First-principles data

Within DFT-PBEsol, Mg<sub>4</sub>Mn<sub>4</sub>Si<sub>3</sub>Ge [I4mm] (remark: not the ground state) is found to have an enthalpy of formation of -0.25 eV/atom. ordered Cd<sub>0.8</sub>Hg<sub>0.2</sub>Se [I-4m2] was studied in r²SCAN+rVV10 (remark: doubtful: it includes the strain energy of another functional's geometry), where its enthalpy of formation equals -0.62 eV/atom. Experiment gives unstrained MoIr3 (P63/mmc) a volume of 14.29 Å³/atom (diffraction). MoIr<sub>3</sub> [P6<sub>3</sub>/mmc] (+0.75% isotropic strain within the (0001) plane) was studied in r²SCAN-L, where its atomic volume equals 14.8 Å³/atom. SnPbTi<sub>2</sub>O<sub>6</sub> [I4mm] was studied in DFT-PBEsol (remark: doubtful: two programs disagree under PBEsol), where its α<sub>V</sub>/3 (300 K) equals 6.592 ppm/K and its mode-averaged Grüneisen parameter at T = 300 K equals 0.312. Within DFT-HSE06, BiSeO [I4/mmm] (remark: doubtful) is found to have a calculated lowest direct band-gap energy E<sub>dir</sub> of 1.371 eV and a hole eff. mass (directional harmonic avg.) of 0.584 m_e. BaSrZn [P4/mmm] was studied in DFT-PBEsol, where its lowest q = 0 optical phonon frequency ν<sub>opt</sub> (minus sign if imaginary) equals 30.21 1/cm, its basal-plane resistivity due to electron-phonon scattering at 300 K equals 35.03 micro-ohm cm, its phonon resistivity ρ<sub>ph</sub> parallel to c at T = 300 K equals 57.86 micro-ohm cm, its electron-phonon mass enhancement parameter λ equals 0.392 and its conduction-electron mean free path at 300 K equals 4.961 nm. Within DFT-r2SCAN, Be<sub>2</sub>CdHgTe<sub>4</sub> [I-4] is found to have an enthalpy of formation of -0.40 eV/atom. Within DFT-PBEsol, Cd<sub>2</sub>Zn<sub>3</sub>SeTe<sub>4</sub> [R3m] is found to have a hole eff. mass (directional harmonic avg.) of 0.212 m_e, a Hill-averaged shear modulus G<sub>H</sub> of 19.54 GPa, a Hill Young's modulus E<sub>H</sub> of 51.64 GPa, a single-crystal elastic constant C11 of 78.20 GPa and a single-crystal elastic constant C12 of 34.13 GPa. Within DFT-r2SCAN, intermetallic IrAgCu2Al4 [Cmm2] (on the lattice of IrCoCu2Al4) is found to have a density of states within about 0.2 eV of the Fermi energy of 0.266 states/eV per atom. La2VNiO6 [R-3] was studied in PET-OMat-S (machine-learned potential) (remark: not the ground state), where its lowest q = 0 optical phonon frequency ν<sub>opt</sub> (minus sign if imaginary) equals 45.69 1/cm. CdHgS2 [I-42d] was studied in DFT-r2SCAN, where its atomic volume equals 25.8 Å³/atom. Within BEEF-vdW, VSn<sub>2</sub>S<sub>5</sub>Se [P3m1] (remark: doubtful: it relaxed to a cell whose proportions differ from the given one's by over 8%) is found to have a magnetic moment per atom of 0.11 Bohr magnetons per atom. Within HSEsol, Ni<sub>2</sub>Al<sub>3</sub> [P6<sub>3</sub>/mmc] is found to have a calculated E<sub>g</sub> of 0.00 eV. Within DFT-PBEsol, BaSrZnAs2 [Cmc21] is found to have an atomic volume of 27.8 Å³/atom. In experiments on SiO2 (amorphous), the electronic permittivity is 2.25 and the refractive index is 1.46 (infrared). SiO<sub>2</sub> [C2] was studied in r²SCAN+D3(BJ)-ATM, where its average ε<sub>∞</sub> equals 2.132 and its mean long-wavelength refractive index equals 1.460. In the lab, Ni (fcc, Fm-3m) shows a saturation moment per atom of 0.6 μB. Within DFT-HSE06, Ni [Pm-3n] is found to have a magnetic moment per atom of 1.00 Bohr magnetons per atom.